First-principles data

We ran DFT-PBEsol on Ga5PAs3Sb [Imm2, no. 44] (remark: doubtful: the gap is so narrow that the bands may be inverted) and found that its conduction-band effective mass is 0.03 m_e.

When Mg3Hg4Se2Te5 [R3m, no. 160] is calculated with SevenNet-0 (machine-learned potential), the elastic stiffness constant C44 is 9.44 GPa, the VRH Poisson's ratio is 0.370, the vL (polycrystal) is 2.867 km/s, the transverse elastic wave velocity in the polycrystal is 1.303 km/s and the θD^el is 135.6 K.

We ran DFT-PBEsol on YPt2Sb [P63/mmc] and found that its density of electronic states g(E) within roughly 0.2 eV on either side of the Fermi level is 0.643 states/eV per atom.

We ran vdW-DF2 on Mg2SSe [I-42d] and found that its elastic stiffness constant C33 is 63.44 GPa, its elastic stiffness constant C44 is 29.64 GPa, its VRH Poisson's ratio is 0.316, its vL (polycrystal) is 5.385 km/s, its transverse elastic wave velocity in the polycrystal is 2.795 km/s and its θD^el is 316.2 K.

When LiIrF6 [R-3m, no. 166] is calculated with DFT-PBEsol, the density of electronic states g(E) within roughly 0.2 eV on either side of the Fermi level is 0.784 states/eV per atom, the electron spin polarization in an energy window around EF is -99.94 % and the maximum site-projected spin moment is 1.213 Bohr magnetons.

When NbNi3 [P63/mmc] is calculated with DFT (r2SCAN), the formation energy is -0.27 eV/atom. When NbNi3 (Pmmn) is measured, the formation enthalpy is -127.2 kJ/mol (powder, calorimetry).

When carbon subsulfide [Cmce, no. 64] (applied [100]–[010] shear of +3%) is calculated with HSE06+D3, the mean nearest-neighbor separation is 1.380 Å, the shortest S nearest-neighbour distance is 1.542 Å and the largest S–ligand distance in the first coordination shell is 1.542 Å.

When MoReS3Se [P3m1, no. 156] (at 6 GPa) is calculated with DFT (r2SCAN) (remark: doubtful: the average over energy may be far from the value at the Fermi level itself, and can even change the other way), the density of electronic states g(E) within roughly 0.2 eV on either side of the Fermi level is 0.423 states/eV per atom.

When Pd3Zn8 [C2/m, no. 12] is calculated with PET-OMat-S (machine-learned potential), the lowest zone-center optical phonon frequency (negative if imaginary) is 62.18 cm^-1.

We ran BEEF-vdW on Sr2Cu2SnSe5 [C2/m, no. 12] and found that its density of electronic states g(E) within roughly 0.2 eV on either side of the Fermi level is 0.267 states/eV per atom.

When RbKNb2O6 [Amm2, no. 38] is calculated with SevenNet-l3i5 (machine-learned potential), the formation energy is -2.41 eV/atom.

When sodium hexafluorochromate(III) [P-31c, no. 163] is calculated with DFT (r2SCAN), the lowest zone-center optical phonon frequency (negative if imaginary) is 69.53 cm^-1.

We ran DFT (r2SCAN) on Mn2Cu9Sb [P4/mmm, no. 123] (at 4.5 GPa) and found that its magnetic moment is 0.75 μB/atom.

When TmZnIn [P63/mmc, no. 194] is calculated with DFT-PBEsol, the magnetic moment is 0.43 μB/atom.

We ran hybrid DFT (HSE06) on RePt2SSe5 [P3m1, no. 156] and found that its theoretical electronic band gap is 0.00 eV.

When RuCuC5N6O [I4mm, no. 107] is calculated with DD-RSH-CAM, the magnetic moment is 0.07 μB/atom.